Formula & Symmetry & Case & Method & Remark & Result & measured \\
\hline
BeCd$_4$S$_5$ & R3m & - & DFT (PBEsol) & - & volume 23 Å³ per atom & - \\
Mg$_4$LaIn$_3$ & P4/mmm & - & optB86b-vdW & - & density of states within about 0.2 eV of the Fermi level 0.390 states/eV per atom & - \\
Zr2MnSi2 & C2/m & - & DFT (r2SCAN) & - & elastic Debye temperature 520.8 K & - \\
ordered Zr$_{0.2}$Ti$_{0.8}$S$_2$ & P$\bar{3}$m1 & - & HSE06+D3(BJ) & - & theoretical band gap 0.8 eV & - \\
Sc$_2$CdGa$_2$ & P4/mbm & - & hybrid DFT (HSE06) & doubtful: it relaxed to a cell whose proportions differ from the given one's by over 8% & volume 20 Å³ per atom & - \\
BaLiBi & P6$_3$/mmc & - & DFT (PBEsol) & - & mean electron effective mass 0.30 electron masses & - \\
Mg$_4$In$_4$Sn & Cm & - & PET-OMAD-S (machine-learned potential) & - & volume 23 Å³ per atom & - \\
NiPd$_4$In & Cmmm & at p = 1.5 GPa & DFT (PBEsol) & - & net magnetic moment 0.1 μB per atom & - \\
MnFe$_2$Ni & P4/mmm & - & MACE-MPA-0 (machine-learned potential) & - & formation energy 0.0 eV per atom & - \\
ordered Mo$_{0.5}$W$_{0.5}$Ir$_2$Cd & P4/mmm & - & DFT (r2SCAN) & - & density 16.73 g/cm³; mean distance to the nearest neighbour 2.729 Å; lattice constant a 4.038 Å; lattice constant c 7.751 Å; mean distance from the Cd site to its 12 nearest neighbours 2.896 Å & - \\
CO$_2$ & P4$_2$/mnm & input structure in space group P42/mnm & r2SCAN+D3(BJ) & - & formation energy -1.4 eV per atom & - \\
MgAu$_5$Ag$_2$ & I4/mmm & - & DFT (PBEsol) & - & volume 17 Å³ per atom & - \\
Ni2FeCo & I-4m2 & - & HSE03 & - & theoretical band gap 0.0 eV & - \\
Zr$_2$IrNiGe$_4$ & Pm & under uniaxial strain of +3% in the [001] direction & DFT (r2SCAN) & - & lattice constant a 5.790 Å; lattice constant b 3.702 Å; lattice constant c 6.493 Å; density 8.635 g/cm³; mean distance to the nearest neighbour 2.511 Å; shortest distance from Ni to its first shell of neighbours 2.419 Å & - \\
MnFeGe$_2$ & P4/mmm & biaxially strained by -0.75% in the (100) plane & DFT-LDA & - & density of states within about 0.2 eV of the Fermi level 0.942 states/eV per atom; mean Fermi velocity 2.717 10⁵ m/s; largest spin moment on one atom 0.000 μB & - \\
CuAsN$_2$ & Fdd2 & chemically ordered, I$\bar{4}$ & SCAN & - & theoretical band gap 0.0 eV & - \\
HfTi$_2$Al$_2$N$_5$ & R$\bar{3}$m & - & DFT-LDA & - & density of states within about 0.2 eV of the Fermi level 0.259 states/eV per atom & - \\
Ag$_3$P$_{11}$ & Cm & biaxially strained by +1% in the (100) plane & r2SCANh & - & onset of strong absorption (10 per μm) 2.411 eV; reflectance at 589 nm 33.78 %; refractive index at 589 nm 3.772; extinction coefficient at 589 nm 0.107; refractive index at 193 nm 1.941; extinction coefficient at 193 nm 2.274 & - \\
Cd$_2$AsN$_3$ & Cmc2$_1$ & - & MACE-MPA-0 (machine-learned potential) & - & bulk modulus 105 GPa & - \\
ordered Hf$_{0.25}$Zr$_{0.75}$Se$_{1.5}$Te$_{0.5}$ & P3m1 & - & HSE06+D3(BJ) & - & density of states within about 0.4 eV of the Fermi level 0.122 states/eV per atom & - \\
IrPt4Ag3 & P3m1 & - & DFT (r2SCAN) & doubtful: it includes the strain energy of another functional's geometry & formation energy 0.1 eV per atom & - \\
TaSe$_2$ & P2$_1$/c & - & hybrid DFT (HSE06) & doubtful & theoretical smallest direct gap 0.756 eV & - \\
NbMoPt$_6$ & P4/mmm & - & DFT (PBEsol) & - & volume 15 Å³ per atom & - \\
Ru$_2$As$_3$N & Pm & - & MVS & - & density of states within about 0.2 eV of the Fermi level 0.125 states/eV per atom & - \\
MgZn4S3Se2 & Imm2 & - & hybrid DFT (HSE06) & - & volume 22 Å³ per atom & - \\
UNi$_2$Si$_2$ & P4/nmm & - & DFT (PBEsol) & not the ground state & volume 14 Å³ per atom & UNi2Si2 (I4/mmm): volume = 15.01 Å³/atom (diffraction) \\
GaBiSe$_4$ & Cmmm & - & SCAN+rVV10 & doubtful: it relaxed to a cell whose proportions differ from the given one's by over 8% & density of states within about 0.2 eV of the Fermi level 0.696 states/eV per atom & - \\
MgLaIrGe$_2$ & I$\bar{4}$m2 & - & HSEsol & - & volume 19 Å³ per atom & - \\
RaPtCl$_6$ & R$\bar{3}$m & biaxially strained by +1.5% in the (0001) plane & hybrid DFT (HSE06) & - & volume 28 Å³ per atom & - \\
stannite Cu$_2$CdSiTe$_4$ & - & - & HLE16 & - & theoretical band gap 1.0 eV & - \\
Mg$_2$Y$_3$Ga & P$\bar{3}$m1 & - & r2SCAN+rVV10 & - & density of states within about 0.2 eV of the Fermi level 0.838 states/eV per atom & - \\
Nb$_2$O$_5$ & C2/m & applied [100]–[010] shear of +2.25% & rSCAN & - & hole mass (harmonic mean over directions) 1.226 m_e & - \\